Simulation summary

Calculations on BaMn2O6 (P4/mmm) with r²SCAN yield a heat of formation of -1.71 eV/atom.
With r²SCAN, we obtain for Sc2IrPt4AlB2 (P4/mbm, No. 127) a heat of formation of -0.92 eV/atom.
With HSE, we obtain for Cs2TlMnBr3Cl3 (I4/mmm, No. 139) a heat of formation of -1.51 eV/atom.
Calculations on K2CuO2 (Immm) with HSE yield a heat of formation of -0.98 eV/atom.
Calculations on cesium perchlorate (I-4, No. 82) with r²SCAN yield a heat of formation of -0.72 eV/atom. When CsClO4 (Pnma) is measured, the formation enthalpy is -443.1 kJ/mol (298 K).
With r²SCAN, we obtain for orthorhombic perovskite calcium titanate a heat of formation of -3.46 eV/atom. Experiment gives it a formation enthalpy of -397.4 kcal/mol.
With r2SCAN+U, we obtain for Cu2BeO3 (P-4m2, No. 115) a heat of formation of -0.77 eV/atom.
With r2SCAN+rVV10, we obtain for TlGaSe (C2/m, No. 12) (spin polarization neglected) a heat of formation of -0.36 eV/atom.
With r2SCAN+rVV10, we obtain for PtO2(NO2)(NO3) (P312, No. 149) a heat of formation of -0.28 eV/atom.
With r2SCAN+rVV10, we obtain for BiSb2Se5 (Pnnm, No. 58) a heat of formation of -0.31 eV/atom.
Calculations on Pb3S (I4/mmm, No. 139) with r2SCAN+rVV10 yield a heat of formation of -0.12 eV/atom.
Calculations on CuMoS2 (P21/m, No. 11) with r2SCAN+rVV10 yield a heat of formation of -0.67 eV/atom.
With r²SCAN, we obtain for SrCrN2 (I-42d, No. 122) a heat of formation of -0.85 eV/atom.
With r²SCAN, we obtain for Hf3O5 (P-1, No. 2) a heat of formation of -3.50 eV/atom.
Calculations on CuAl2O4 (P42/mcm) with r2SCAN+U+rVV10 yield a heat of formation of -2.47 eV/atom. In the lab, CuAl2O4 (Fd-3m) shows a formation enthalpy of -1824 kJ/mol (powder, DSC of the reaction with CO).
With r²SCAN, we obtain for ZnGa2TiO6 (Imm2, No. 44) a heat of formation of -2.36 eV/atom.
Calculations on HfW2O6 (P42/mnm, No. 136) with r²SCAN yield a heat of formation of -2.50 eV/atom.
Calculations on BaCaCrF7 (P2/c, No. 13) with HSE yield a heat of formation of -3.70 eV/atom.
With r²SCAN, we obtain for RhHfO2(BO3) (Cc, No. 9) a heat of formation of -2.46 eV/atom.
Calculations on Ti2Ni9Si (R-3m, No. 166) with r²SCAN yield a heat of formation of -0.41 eV/atom.
With DFT-LDA, we obtain for FePd2Al3 (P-3m1, No. 164) a heat of formation of -0.69 eV/atom.
With r2SCAN+rVV10, we obtain for Tl2Sb2S (R-3m, No. 166) a heat of formation of -0.23 eV/atom.
Calculations on NbOF (Pnma, No. 62) with r²SCAN yield a heat of formation of -2.58 eV/atom.
Calculations on FeAsTe (Pbca, No. 61) with r²SCAN yield a heat of formation of -0.09 eV/atom.
With r2SCAN+U, we obtain for V3Si2O5(OH)4 (P31m) a heat of formation of -2.15 eV/atom.
With r²SCAN, we obtain for LiMgTi4V2N8 (C222, No. 21) a heat of formation of -1.56 eV/atom.
With r2SCAN+U, we obtain for SrCaCrTiO6 (P42/n, No. 86) a heat of formation of -3.04 eV/atom.
With HSE, we obtain for La2CuTiO6 (C2/c, No. 15) a heat of formation of -2.90 eV/atom.
With r²SCAN, we obtain for BaMnIrO6 (P-31c, No. 163) a heat of formation of -1.79 eV/atom.
With r2SCAN+rVV10, we obtain for ErZrSbO5 (P2/c) a heat of formation of -3.16 eV/atom.
With r²SCAN, we obtain for BaTi5GaN2 (P-1, No. 2) a heat of formation of -1.01 eV/atom.
With GGA-PBEsol, we obtain for praseodymium trihydride (C2/m, No. 12) a heat of formation of -0.59 eV/atom.